crystal & symmetry & system & theory & remark & result & experiment \\
\hline
trigonal GaN$_{2}$Sc & P3m1 & (11-20) biaxial strain, ε = +2% & DFT (PBE) & - & static dielectric constant 14 & - \\
monoclinic BGa$_{2}$N$_{4}$Sc & Pm & lattice fixed to that of Ga$_{2}$AlBN$_{4}$ & vdW-DF & doubtful & hole mass (harmonic mean over directions) 2.829 m_e & - \\
orthorhombic GeSiTa$_{2}$ & Pmmm & - & PW91 & - & density of states within about 0.2 eV of the Fermi level 0.441 states/eV per atom & - \\
lanarkite-type dilead molybdate & - & - & r2SCAN meta-GGA & - & hole mass (harmonic mean over directions) 2.036 m_e & - \\
monoclinic As$_{4}$BaFe$_{4}$K & C2/m & - & DFT (PBEsol) & - & lattice constant a 13.60 Å; lattice constant b 3.822 Å; lattice constant c 7.599 Å; density 6.115 g/cm³; mean distance to the nearest neighbour 2.506 Å; β of the conventional cell 105.9 ° & - \\
tetragonal Ba$_{2}$CdMnO$_{4}$ & P4/mmm & (001) biaxial strain, ε = -2.4% & DFT (PBEsol) & - & strain normal to the (001) plane 2.279 % & - \\
O3-lithium chromium oxide & - & - & DFT-LDA & not the ground state & largest spin moment on one atom 2.384 μB & ordered moment 2.68 μB (for Cr, give or take 0.13) \\
rhombohedral AsBrMn$_{2}$ & R3m & - & DFT-LDA & - & calculated band gap 0.0 eV & - \\
Cd2ZnS2Se & I-4m2 & - & DFT (PBEsol) & - & calculated band gap 0.9 eV & - \\
rutile vanadium dioxide & - & - & PET-OMAD-S (machine-learned potential) & - & volume 10 Å³ per atom & volume 9.77 Å³/atom (diffraction) \\
cubic CaSi$_{2}$ (calcium disilicide) & Fm-3m & - & LAK & - & volume 25 Å³ per atom & CaSi2 (P-3m1): volume 22.25 Å³/atom (diffraction) \\
Pt2CuAl & P4/mmm & +1.5% uniaxial strain along [110] & DFT-LDA & - & density of states within about 0.2 eV of the Fermi level 0.178 states/eV per atom; mean Fermi velocity 6.282 10⁵ m/s; energy relative to the unstrained cell 2.115 meV/atom; uniaxial stress, positive in tension 3.585 GPa & - \\
monoclinic O$_{9}$Pb$_{3}$SnTi$_{2}$ & Cm & - & DFT-LDA & - & mean distance from the Sn site to its 6 nearest neighbours 2.042 Å & - \\
V4Ni4SnSi3 & P-43m & - & DFT-LDA & - & magnetic moment 0.3 μB per atom & - \\
rhombohedral BrHg$_{2}$P & R-3m & - & PBE+D3(BJ) & - & calculated band gap 0.0 eV & - \\
trigonal AlGaN$_{2}$ & P3m1 & - & GW (G0W0 from PBE) & - & calculated band gap 4.0 eV & - \\